DFT results

Calculations on rock-salt TaC (space group Fm-3m, #225) with mBEEF yield a density of states within about 0.4 eV of the Fermi level of 0.299 states/eV per atom.
With PBEsol, we obtain for P substituting for Te in a sheet of GeTiTe3 (1-in-24 replacement) a work function of 4.56 eV.
With r²SCAN, we obtain for the (11-20) surface of CdZn4S2Te3 (space group R3m) (6.2 Å film) an electron affinity of 3.53 eV.
With r²SCAN+rVV10, we obtain for SrPb2F6 (space group Immm, #71) a theoretical smallest direct gap of 5.195 eV.
Calculations on the (110) surface of La2OSe2 (space group Cmc21) (16.1 Å film) with PBEsol+D3(BJ) (remark: doubtful: it includes the strain energy of another functional's geometry) yield a surface energy of 1.38 J/m².
Calculations on a (110)-oriented CaLaS2 surface (space group P4/mmm, #123) (11.5 Å thick film) with optB88-vdW yield a work function of 2.23 eV.
Calculations on a neutral C interstitial in Sc3ZnO (space group P63/m) (30-atom cell) with HSE06 yield a density of states within about 0.4 eV of the Fermi level of 0.561 states/eV per atom.
Calculations on Cu substituting for Ni in MnPd6Ni (space group P4/mmm, #123) (1-in-4 replacement) with vdW-DF-cx yield a density of states within about 0.4 eV of the Fermi level of 1.249 states/eV per atom, a spin polarisation near the Fermi level of -16.06 % and a largest spin moment on one atom of 3.856 μB.
Calculations on Pt substituting for Au (site 1 of 3) in Sr2MgAu4In3 (space group C222, #21) (1-in-12 replacement) with vdW-DF-C09 yield a density of states within about 0.4 eV of the Fermi level of 0.480 states/eV per atom.
With r²SCAN, we obtain for a neutral Ni-on-Sc antisite (6-fold site) in Sc3Ni4P4 (space group C2/m) (33-atom cell, from the pure elements) a formation energy of 3.72 eV.
Calculations on a neutral Sn vacancy in HfRhSn (space group P-62c) (36-atom cell, from the pure elements) with AM05 (remark: doubtful: it includes the strain energy of another functional's geometry) yield a formation energy of 3.31 eV.
Calculations on Ir substituting for Si in Y5Si3 (space group P63/mcm, #193) (1-in-12 replacement) with HSE06 yield a substitution energy of 0.46 eV.
With MACE-MPA-0 (machine-learned potential), we obtain for a neutral interstitial C atom in CoCu2Al3 (space group P3m1, #156) (relative to the pure elements, supercell of 54 atoms) a formation energy of 0.94 eV.
With r²SCAN, we obtain for a neutral Rh interstitial in SrRhCoO6 (space group P312, #149) (27-atom simulation cell) a net spin moment of the cell of 2.999 μB and a largest spin moment on one atom of 0.579 μB.
Calculations on CdHfO3 (space group R-3) with r²SCAN yield a volume of 13.1 Å³ per atom.
Calculations on Hg2Zn8S2Te7Se (space group C2, #5) with PBEsol yield an onset of strong absorption (10 per μm) of 1.694 eV, a reflectance at 589 nm of 32.24 %, a refractive index at 589 nm of 3.486, an extinction coefficient at 589 nm of 0.674, a refractive index at 193 nm of 1.476 and an extinction coefficient at 193 nm of 2.397.
With HSE06, we obtain for Fe substituting for Mn (4-fold site) in Mn5NiS8 (space group I-4m2, #119) (1-in-10 replacement) a density of states within about 0.4 eV of the Fermi level of 0.238 states/eV per atom, a spin polarisation near the Fermi level of 98.23 %, a net spin moment of the cell of 19 μB and a largest spin moment on one atom of 3.935 μB.
With BEEF-vdW, we obtain for Zr3Ta3Ir2 (space group R32, #155) a density of states within about 0.4 eV of the Fermi level of 0.851 states/eV per atom and an energy of mixing from Zr3Ir and Ta3Ir in the Pm-3n structure of 53.10 meV/atom.
Calculations on Re substituting for Ti in tetragonal SrTiO3 (space group I4/mcm, #140) (1-in-8 replacement) with r²SCAN+D3(BJ)-ATM yield a theoretical widest gap near the Fermi level of 1.290 eV and a theoretical gap between filled and empty levels of 0.421 eV. In the lab, undoped SrTiO3 (perovskite, I4/mcm) shows a band gap of 3.26 eV (single crystal, 3 K, optical absorption).
With PBEsol+SOC, we obtain for a (101) film of EuRu2As2 (about 8 Å thick, with Sb for the outermost As) a work function of 4.57 eV.
With r²SCAN, we obtain for KNa7O4 (space group Imm2, #44) a mean electron effective mass of 0.36 electron masses.
Calculations on a neutral vacant Cl site (next to 1 Cs, 3 K and 2 Rb) in CsRbK2Cl4 (space group P2/m, #10) (relative to the pure elements, supercell of 32 atoms) with MACE-MPA-0+D3(BJ) (machine-learned potential) yield a formation energy of 4.24 eV.
With PBEsol+DMFT, we obtain for CaCoS2O8 (space group C2/m, #12) a largest lasting moment of a d shell in the paramagnet of 2.878 μB and a largest instantaneous moment of a d shell of 2.900 μB.
With PBEsol, we obtain for Sc substituting for Ta in orthorhombic LaTaO4 (1-in-4 replacement) a theoretical widest gap near the Fermi level of 3.007 eV and a theoretical gap between filled and empty levels of 0.000 eV.
With HSE06, we obtain for the (110) surface of NaGaO2 (space group I-42d) (5.5 Å film) an electron affinity of 2.54 eV.
Calculations on the (100) surface of InAlSe2 (space group P-1) (9.9 Å film) with PBEsol yield an ionization potential of 4.94 eV.
With r²SCAN, we obtain for F substituting for N (site 3 of 3) in Ti5NbC3N3 (space group P3m1) (1 in 12) a density of states within about 0.4 eV of the Fermi level of 0.332 states/eV per atom.
Calculations on Cl substituting for Te (next to 2 V and 1 Zr) in a sheet of Zr2VS4Te2 (1-in-6 replacement) with PBEsol yield a density of states within about 0.4 eV of the Fermi level of 0.387 states/eV per atom, a spin polarisation near the Fermi level of 55.69 %, a net spin moment of the cell of 4.653 μB and a largest spin moment on one atom of 1.338 μB.
With LDA, we obtain for a (100)-oriented ZrNiCuSi2 surface (space group I-4m2, #119) (7.4 Å thick film) (remark: doubtful: it includes the strain energy of another functional's geometry) a surface energy of 2.43 J/m².
With r²SCAN, we obtain for a (001)-oriented Sc4TiO4Se4 surface (space group C2/m, #12) (16.2 Å thick film) a work function of 5.08 eV.
Calculations on a neutral Nb-on-Ru antisite in ZrNbRu2 (space group P4/mmm, #123) (relative to the pure elements, supercell of 32 atoms) with r²SCAN yield a formation energy of 0.01 eV.
Calculations on a neutral Ra interstitial in RaSrBr4 (space group R-3m) (24-atom cell) with DD-RSH-CAM yield a theoretical widest gap near the Fermi level of 5.139 eV, a theoretical gap between filled and empty levels of 1.051 eV, a net spin moment of the cell of 2 μB and a largest spin moment on one atom of 0.261 μB.